Compound  Space group  System  Functional  Remark  Result  measured
NbMo3S8  Imm2  -0.5% biaxial strain in the (001) plane  PBE+D3(BJ)  -  energy relative to the unstrained cell 0.558 meV/atom; mean in-plane stress, positive in tension -0.760 GPa  -
orthorhombic TiMo  Cmmm  -  PBEsol  -  volume 15.4 Å³/atom  -
trigonal YScInN3  P3m1  uniaxial [0001] strain of -2%  r²SCAN  -  computed smallest direct gap 2.505 eV  -
tetragonal PbTiO3  P4mm  -3.6% biaxial strain in the (001) plane  PBEsol  -  strain normal to the (001) plane 12.15 %  -
trigonal MgGeN2  P3m1  (0001) in-plane biaxial strain of -0.75%  PBE+D3(BJ)  without LO-TO splitting  highest zone-center phonon 817 cm-1  -
rhombohedral TlVC2  R3m  -  GW (G₀W₀@PBE)  -  computed band gap 0.66 eV  -
CaY2SnS6  P-6m2  -  PW91  doubtful: the gap is so narrow that the bands may be crossed or inverted  computed band gap 0.10 eV  -
rhombohedral Ga6InSb7  R3m  -  PET-MAD-S 1.6 (machine-learned potential)  -  lowest optical phonon at the zone centre (negative if imaginary) 24.26 cm⁻¹  -
orthorhombic ordered TiSi0.5Ge0.5  Pmmm  -  TPSS  doubtful: it includes the strain energy of another functional's geometry  formation energy -0.56 eV/atom  -
Ta2NiS5  Cmcm  -  PBE+D3(BJ)  without LO-TO splitting  highest zone-center phonon 398 cm-1  highest zone-centre phonon 393 cm⁻¹ (the highest Raman-active mode, by Raman scattering, on a single crystal)
cubic ordered Mg0.75Cd0.25  Pm-3m  -  RPBE  without LO-TO splitting  highest zone-center phonon 272 cm-1  -
spinel ZnCr2S4  Fd-3m  constrained to the ZnAl2S4 lattice  HSE06  -  magnetic moment 0.86 μB/atom  unstrained ZnCr2S4 (Fd-3m): saturation moment per atom 0.8571 μB (single crystal, in a saturating field, 1.5 K, pulsed-field magnetisation)
hexagonal BaFe9P5  P6_3/mmc  -  PBE  -  lattice constant a 6.738 Å; lattice constant c 10.09 Å  -
monoclinic GaAl5Sb3As3  Pm  uniaxial [001] strain of +1%  HSE06@PBE  -  computed smallest direct gap 1.159 eV  -
β-BaZrP2O8  -  -  PBE  -  computed smallest direct gap 4.096 eV  -
tetragonal TiSi3O8  P-4m2  +2% axial strain along [001] at fixed cross-section  r²SCAN  doubtful  hole mass (harmonic mean over directions) 1.577 m_e  -
monoclinic Cs2PbSe3  C2/m  pressure: 3 GPa  HSE06@PBE  -  computed band gap 0.82 eV  -
Li2GeO3  Cmc21  -2.4% biaxial strain in the (001) plane  rigid-ion Morse (force field)  -  energy relative to the unstrained cell 5.100 meV/atom; mean in-plane stress, positive in tension -3.331 GPa  -
cubic NbN  -  -  MACE-MPA-0 (machine-learned potential)  -  bulk modulus 335 GPa  bulk modulus 292 GPa (single crystal, from measured single-crystal elastic constants)
LaMnO3  Pm-3m  -  PBE  -  volume 12.0 Å³/atom  LaMnO3 (Pnma): volume 12.14 Å³/atom (diffraction)
trigonal LaYO3  P3m1  -  LDA  -  volume 14.3 Å³/atom  -
orthorhombic LiAg3Pd2H4  Amm2  +2% axial strain along [100] at fixed cross-section  rev-vdW-DF2  -  density of states within about 0.2 eV of the Fermi level 0.128 states/eV per atom  -
MoN  F-43m  -  r²SCAN  doubtful: it includes the strain energy of another functional's geometry  energy relative to the P63mc structure 374.9 meV/atom  -
orthorhombic ordered Sn0.5Ge0.5O2  Cmmm  (001) in-plane biaxial strain of +1.5%  HSE06@PBE  -  computed smallest direct gap 2.594 eV  -
orthorhombic ordered AgCl0.6Br0.4  Immm  -  PET-OMat-S (machine-learned potential)  -  volume 23.2 Å³/atom  -
tetragonal FePtNi6  P4/mmm  uniaxial [110] strain of +1%  EAM (force field)  -  volume 11.2 Å³/atom  -
CdS  P63mc  -  PBEsol  -  hole mass (harmonic mean over directions) 0.274 m_e  CdS (wurtzite, P63mc): hole mass 0.8 m_e
trigonal ordered WSe0.5Te1.5  P3m1  pressure: 4.5 GPa  PET-OMAD-S+D3(BJ) (machine-learned potential)  without LO-TO splitting  highest zone-center phonon 289 cm-1  -
Nb2AlC MAX phase  P63/mmc  at 3 GPa  PBE  -  change in volume -1.645 %  -
monoclinic V2O5  Cm  constrained to the Ta2O5 lattice  r²SCAN  doubtful  hole mass (harmonic mean over directions) 1.587 m_e  -
trigonal MgCd3Se2Te2  P3m1  -  PBE  -  shear modulus (Hill average) 13.71 GPa; Young's modulus (Hill average) 36.82 GPa; elastic constant C11 59.14 GPa; elastic constant C12 32.11 GPa; elastic constant C13 26.40 GPa  -
hexagonal SnSSe  P6_3mc  (0001) in-plane biaxial strain of +1.6%  LDA  -  computed band gap 0.25 eV  SnSSe (alloy, P-3m1): band gap 1.59 eV (nanostructure, diffuse reflectance)